Computed values

[HSE06 hybrid DFT] RbLuO2 (space group P63/mmc): theoretical minimum vertical band gap = 5.171 eV
[DD-r2SCANH] cubic CaF2: theoretical minimum vertical band gap = 13.03 eV; vs observed: smallest direct gap = 12.1 eV (far-UV reflectance)
[DD-r2SCANH+SOC] Cs2InBiIBr5 (space group P1) (remark: doubtful: the k-mesh, or the interpolation on it, may be too coarse): theoretical minimum vertical band gap = 0.373 eV
[HSE06 hybrid DFT] SrZnC2O6 (space group R-3): theoretical minimum vertical band gap = 6.754 eV, hole conductivity effective mass (directional harmonic mean) = 2.784 m₀, Hill shear modulus = 32.51 GPa, polycrystalline Young's modulus (Hill) = 87.17 GPa, C11 = 174.0 GPa, C12 = 84.57 GPa
[rSCAN] Ga3BN3P (space group P3m1): theoretical minimum vertical band gap = 0.718 eV
[optB88-vdW] Li2HgSiSe2Te2 (space group Fmm2), +2.4% shear strain between [010] and [100]: theoretical minimum vertical band gap = 0.502 eV
[HSE06 hybrid DFT] NaBiHf2O6 (space group Imm2): theoretical minimum vertical band gap = 4.472 eV
[r2SCAN meta-GGA] MgZnO2 (space group C222), fixed CdZnO2 cell: theoretical minimum vertical band gap = 2.008 eV; vs observed: MgZnO2 (alloy, P63mc): band gap = 4.5 eV (film)
[r2SCAN+D3(BJ)] AgHSe (space group Aem2), +3% biaxial strain in the (100) plane, other dimensions held: theoretical minimum vertical band gap = 2.174 eV
[LDA (VWN)] Pb3S2Se (space group C2/c): theoretical minimum vertical band gap = 0.297 eV
[HSE06 hybrid DFT] InPO4 (space group I41/amd): theoretical minimum vertical band gap = 5.114 eV
[HSE06 hybrid DFT] BeZn3S4 (space group I-42m): theoretical minimum vertical band gap = 4.021 eV, hole conductivity effective mass (directional harmonic mean) = 0.435 m₀
[GW (G₀W₀@r2SCAN)] InGaAl4P6 (space group P3m1): theoretical minimum vertical band gap = 2.331 eV
[HSE12] MgZn3O4 (space group I4/mmm): theoretical minimum vertical band gap = 4.781 eV; vs observed: Mg0.25Zn0.75O (alloy, wurtzite, P63mc): band gap = 3.8 eV (film, 300 K, optical absorption)
[LAK] AlGaTe3 (space group Cc), ε_biax = +2% in the (100) plane: theoretical minimum vertical band gap = 1.095 eV
[r2SCAN meta-GGA] MgZn2S3 (space group P3m1), +0.5% biaxial strain in the (0001) plane: theoretical minimum vertical band gap = 2.897 eV
[DD-r2SCANH] Mg2TiGeO6 (space group C2/m): theoretical minimum vertical band gap = 4.875 eV
[GW (G₀W₀@r2SCAN)] Ba2AuP (space group Fm-3m): theoretical minimum vertical band gap = 1.394 eV
[GW (G₀W₀@r2SCAN)] NaCaLaBr6 (space group P3): theoretical minimum vertical band gap = 6.623 eV
[r2SCAN+D3(BJ)-ATM] Ga2Si2S3O3 (space group P1), on the lattice of Al2Si2S3O3: theoretical minimum vertical band gap = 2.483 eV
[HSE06 hybrid DFT] GeInF5 (space group C2/c), fixed GeBiF5 cell: theoretical minimum vertical band gap = 4.564 eV
[HSE06 hybrid DFT] Li2O (space group Fm-3m), +0.8% biaxial strain in the (110) plane: theoretical minimum vertical band gap = 7.037 eV
[DD-r2SCANH] SrCO3 (space group Ama2): theoretical minimum vertical band gap = 8.820 eV
[DFT (PBEsol)] InGa6As7 (space group I-4m2): theoretical minimum vertical band gap = 0.210 eV